Crystal; Space group; Case; Method; Remark; Computed band-gap energy [eV]; lab value
TiPt₇; P6̄m2; -; MS-B86bl; -; 0.00; -
RhBiSe; P213; +3% biaxial strain in the (111) plane, other dimensions held; hybrid DFT (HSE06); -; 0.53; -
argentic fluoride (AgF₂); Immm; +1.5% biaxial strain in the (010) plane; MS-B86bl; -; 0.00; unstrained AgF2 (alpha-AgF2, Pbca): band gap = 2.2 eV (ceramic, spectroscopic ellipsometry)
C₈H₂₀Cu₂I₂N₄S₄; P1̄; at 1 GPa; DD-RSH-CAM; doubtful: the cell may not be fully relaxed; 4.69; -
Ti₃Ru; Fm3̄m; at 7.5 GPa; PBEsol+DMFT; -; 0.00; -
Na₂TlPS₄; I4̄2m; -; DSH; -; 4.40; -
Ga₂Se₂S; R3m; -; hybrid DFT (HSE06); doubtful: the cells may differ in a second way, such as a distortion that only some of them made, so their differences needn't come from the stated change; 1.89; -
Fe₆GaTl; P4/mmm; -0.75% biaxial strain in the (001) plane; DFT (PBEsol); -; 0.00; -
MgV₅O₁₂; C2; -; HSE12s; -; 1.70; -
PbHg₂S₂Se; Cmc2₁; -; DFT-LDA; -; 1.57; -
In₄GaScN₆; Pmm2; -; vdW-DF; -; 0.73; -
CsSbSeTe; R3m; -; hybrid DFT (HSE06); -; 1.19; -
MgCd₂Se₃; P3m1; -; HSE06@PBE; -; 1.87; -
oxygen (O); Cmcm; started as P-1; DD-PBE0; -; 1.90; -
Ba₃Zn₄Ge₂; C2/m; -; DFT (r2SCAN); -; 0.00; -
NaTiS2; P-3m1; at 5 GPa; hybrid DFT (HSE06); -; 0.00; -
SnZn₄Se₅; I4/mmm; at 10 GPa; hybrid DFT (HSE06); -; 0.00; -
Sc₂NaAgTe₄; Ima2; -; hybrid DFT (HSE06); -; 1.34; -
orthorhombic tridymite (SiO2); C2221; -; HISS; -; 8.38; SiO2 (P3121): band gap = 8.6 eV (XPS valence edge plus core-level electron energy loss onset)
ZnAl₄As₄Se; R3m; -; DFT (PBEsol); -; 1.37; -
VAl₂Fe; Cccm; -; DFT (PBEsol); -; 0.00; -
NiAgPd₂In₂; P3m1; -; HSEsol; -; 0.00; -
RhAu8; I4/mmm; +3% uniaxial strain along [001], other dimensions held; DFT (r2SCAN); -; 0.00; -
Ni₃AuSn₂; P6₃/mmc; +0.75% biaxial strain in the (0001) plane; DFT (PBEsol); -; 0.00; -